First-principles data

According to hybrid DFT (HSE06), Sm2HgO4 (space group C2/m) (remark: 4f levels left out) has a theoretical energy band gap of 3.75 eV.
According to GW (G0W0 from r2SCAN), chalcopyrite AgAlSe2 (space group I-42d) (start: r²SCAN) has a theoretical energy band gap of 2.61 eV. Experimentally, it has a band gap of 2.5 eV.
At the HSEsol level, chalcopyrite ZnGeP2 (space group I-42d) shows a theoretical energy band gap of 1.80 eV. As measured, ZnGeP2 (I-42d) has a band gap of 2.2 eV.
According to r2SCANh, V2SiO5 (space group P-1) has a theoretical energy band gap of 2.18 eV.
According to DFT (r2SCAN), sodium hafnate (space group C2/m) has a theoretical energy band gap of 5.44 eV.
At the hybrid DFT (HSE06) level, CdIn2GeN4 (space group I-42m) shows a theoretical energy band gap of 1.19 eV.
At the hybrid DFT (HSE06) level, Cs12SrHg11Sb12Se36 (space group Cm) shows a theoretical energy band gap of 1.95 eV.
At the hybrid DFT (HSE06) level, NaCl-type thallous iodide shows a theoretical energy band gap of 2.61 eV. Experiment gives TlI (Cmcm) a band gap of 2.79 eV.
According to hybrid DFT (HSE06), TlSe-type In0.5Ga0.5Te has a theoretical energy band gap of 0.22 eV.
At the hybrid DFT (HSE06) level, Ba2Si5N8 (space group Pmn2_1) shows a theoretical energy band gap of 4.12 eV. In the lab, it shows an optical gap of 4.0 eV (reflection spectrum).
According to DD-r2SCANH with spin-orbit coupling, ordered Ga0.25Al0.75As (space group I-43m) has a theoretical energy band gap of 2.19 eV. Experiment gives Ga0.25Al0.75As (alloy, F-43m) a band gap of 2.0 eV (300 K, indirect, Schottky barrier photoresponse).
According to r2SCAN+rVV10, rhombohedral Bi (space group R-3m) (no spin) has a theoretical energy band gap of 0.00 eV. In experiments on Bi (R-3m), the smallest direct gap is 0.01 eV (0 K, L-point gap of a semimetal, indirect band overlap).